Benchmark for C7H7Cl2NO2S (P-1)

Volume. Calculations give 11.08 Å³/atom with r2SCAN+rVV10. Experiment gives 12.02 Å³/atom (299 K, diffraction) and 12.01 Å³/atom (299 K, diffraction).